K$_2$PtS$_2$ (space group Immm); r²SCAN; lattice constant a 3.617 Å; lattice constant b 7.106 Å; lattice constant c 9.402 Å; density 4.637 g/cm³; mean distance to the nearest neighbour 2.728 Å; mean distance from S to its 2 nearest neighbours 2.373 Å [experiment: a = 3.59, b = 7.08, c = 9.37 Å (diffraction, on the paper's own axes)]
InAlS$_3$ (space group R3m), (0001) in-plane biaxial strain of +2.25%; r2SCAN+D3(BJ); lattice constant a 3.827 Å; lattice constant c 26.34 Å; density 3.547 g/cm³; mean distance to the nearest neighbour 2.363 Å; shortest distance from In to its first shell of neighbours 2.540 Å; longest distance from In to its first shell of neighbours 2.724 Å
CsMgCuSe$_2$ (space group Cmme); HSE06; lattice constant a 6.537 Å; lattice constant b 14.78 Å; lattice constant c 6.125 Å; density 4.250 g/cm³; mean distance to the nearest neighbour 2.632 Å
YSI (space group R-3m); r2SCAN+D3(BJ); lattice constant a 4.448 Å; lattice constant c 32.83 Å; density 4.391 g/cm³; mean distance to the nearest neighbour 2.868 Å [experiment: YSI (hexagonal): density = 4.03 g/cm³ (X-ray density)]
palmierite-type Ba$_3$Nb$_2$O$_8$ (space group R$\bar{3}$m), (0001) in-plane biaxial strain of -1.6%; r²SCAN; lattice constant a 5.965 Å; lattice constant c 21.60 Å; density 5.433 g/cm³; mean distance to the nearest neighbour 2.031 Å; shortest distance from Nb to its first shell of neighbours 1.842 Å; longest distance from Nb to its first shell of neighbours 1.847 Å [experiment: unstrained Ba3Nb2O8 (R-3m): a = 6.048, c = 21.289 Å (diffraction)]
KAgSe (space group P6$_3$/mmc); HSE06; lattice constant a 4.547 Å; lattice constant c 9.375 Å; density 4.470 g/cm³; mean distance to the nearest neighbour 2.923 Å [experiment: KAgSe (PbFCl type, P4/nmm): density = 4.84 g/cm³ (X-ray density, X-ray diffraction)]
In$_4$Ga$_2$As$_3$Sb$_3$ (space group P3m1), +1% axial strain in the [1$\bar{1}$00] direction; r²SCAN; lattice constant a 4.413 Å; lattice constant c 21.53 Å; density 5.474 g/cm³; mean distance to the nearest neighbour 2.643 Å; shortest distance from As to its first shell of neighbours 2.469 Å; longest distance from As to its first shell of neighbours 2.685 Å
TeO$_2$ (space group Fdd2), -1% axial strain in the [010] direction; HSE06; lattice constant a 8.329 Å; lattice constant b 10.23 Å; lattice constant c 4.549 Å; density 5.468 g/cm³; mean distance to the nearest neighbour 1.871 Å; shortest distance from O to its first shell of neighbours 1.871 Å [experiment: unstrained TeO2 (paratellurite, P41212): density = 5.9 g/cm³ (single crystal, 293 K)]
Ta4ZrNbW2Co4 (space group Amm2); r²SCAN; lattice constant a 4.959 Å; lattice constant b 8.677 Å; lattice constant c 8.504 Å; density 13.72 g/cm³; mean distance to the nearest neighbour 2.548 Å; shortest distance from Nb to its first shell of neighbours 2.604 Å
orthorhombic Bi$_2$SiO$_5$ (space group Cmc2$_1$), -2% axial strain in the [100] direction; r²SCAN; lattice constant a 14.93 Å; lattice constant b 5.536 Å; lattice constant c 5.350 Å; density 7.901 g/cm³; mean distance to the nearest neighbour 1.892 Å; shortest distance from Si to its first shell of neighbours 1.606 Å [experiment: Bi2SiO5 (Cmc21): a = 15.19, c = 5.314 Å (on the paper's own axes)]
Rb$_3$ClBr$_2$ (space group P$\bar{3}$m1), under 0.5 GPa pressure; r²SCAN; lattice constant a 4.772 Å; lattice constant c 11.70 Å; density 3.251 g/cm³; mean distance to the nearest neighbour 3.358 Å; mean distance from the Rb site to its 6 nearest neighbours 3.376 Å
GaAl$_6$As$_5$Sb$_2$ (space group R3m); r²SCAN; lattice constant a 4.115 Å; lattice constant c 70.64 Å; density 4.087 g/cm³; mean distance to the nearest neighbour 2.485 Å
LaScAu$_2$Ga$_2$ (space group C2/m); r²SCAN; lattice constant a 7.753 Å; lattice constant b 4.467 Å; lattice constant c 7.287 Å; density 9.438 g/cm³; mean distance to the nearest neighbour 2.776 Å; mean distance from La to its 14 nearest neighbours 3.414 Å
ordered Ga$_{0.25}$Al$_{0.75}$As$_{0.75}$Sb$_{0.25}$ (space group Cm); r²SCAN; lattice constant a 13.59 Å; lattice constant b 4.098 Å; lattice constant c 7.100 Å; density 4.241 g/cm³; mean distance to the nearest neighbour 2.478 Å; β of the conventional cell 100.1 °
cubic CaGeO3 perovskite (space group Pm-3m); HSE06; lattice constant a 3.731 Å; density 5.139 g/cm³; mean distance to the nearest neighbour 2.020 Å [experiment: CaGeO3 (perovskite, Pnma): density = 5.17 g/cm³]
ordered Mg$_{0.5}$Zn$_{0.5}$Se$_{0.25}$Te$_{0.75}$ (space group P$\bar{4}$m2); HSE06; lattice constant a 4.362 Å; lattice constant c 12.48 Å; density 4.484 g/cm³; mean distance to the nearest neighbour 2.656 Å; shortest distance from Te to its first shell of neighbours 2.659 Å; longest distance from Te to its first shell of neighbours 2.769 Å